DFT results

tetradymite-type Sb2Te2Se [R-3m] (start: r²SCAN) was studied in G0W0@r2SCAN, where its smallest direct energy gap from single-shot GW with r²SCAN orbitals and eigenvalues equals 0.42 eV and its smallest vertical gap minus band gap by single-shot GW on r2SCAN orbitals equals 0.00 eV. In the lab, Sb2Te2Se (R-3m) shows a band gap of 0.34 eV (296 K, optical transmission).
Within the study of a defect (r2SCAN, against HSE06's band edges), Pd on Y's site in scheelite-type YVO4 [I41/a] is found to have a formation energy of the defect with the Fermi level at mid-gap, under growth conditions that favour it of 1.87 eV.
Within a Pourbaix diagram (r2SCAN, with tabulated energies of ions and oxides), tetragonal TaRh4Zn3 [P4/mmm] (pH: 7) is found to have a Pourbaix decomposition energy at pH 7 and 0 V of 0.23 eV atom⁻¹, an atomic fraction lost to dissolution or gas evolution at pH 7 and 0 V (excluding O and H) of 31 % and a volume ratio of oxygen-containing solid products to the parent phase at pH 7 and 0 V of 0.5.
tetragonal YZnSn2 [P4/nmm] was studied in DFT-r2SCAN, where its ΔH_f equals -0.48 eV atom⁻¹.
A nitrogen-for-oxygen substitution (N_O) in orthorhombic BaSiO3 [P2_12_12_1] was studied in the study of a defect in DD-RSH-CAM (with r2SCAN's lattice and size correction), where its depth of the defect donor level below the conduction band edge (DD-RSH-CAM functional) equals 6.25 eV, its defect acceptor level above the VBM (DD-RSH-CAM) equals 3.97 eV and its deepest defect level from the nearest band edge (DD-RSH-CAM) equals 3.97 eV.
Within HSE06+MBD-FI (on r2SCAN+rVV10's structures), monoclinic KNH2 [P2_1/m] (scheme: MBD-FI, parts: layers) (remark: unreliable with an alkali metal) is found to have an exfoliation energy at the HSE06+MBD-FI level of 26.9 meV/Å².
Within r2SCAN+D4, rhombohedral Bi2GeTe4 [R3m] is found to have a magnetic moment per atom of 0.00 μ_B/atom.
Within DFT-r2SCAN, hexagonal Zr2TcFe3 [P6_3/mmc] is found to have a G-modulus of 65 GPa and a Young's modulus E of 171 GPa.